DFT results

Task: estimate the PBE0 result for trigonal In2Zn3S6 [#156].
Answer: calculated Eg (direct) 1.39 eV
Measurements on it find a band gap of 2.8 eV (optical absorption).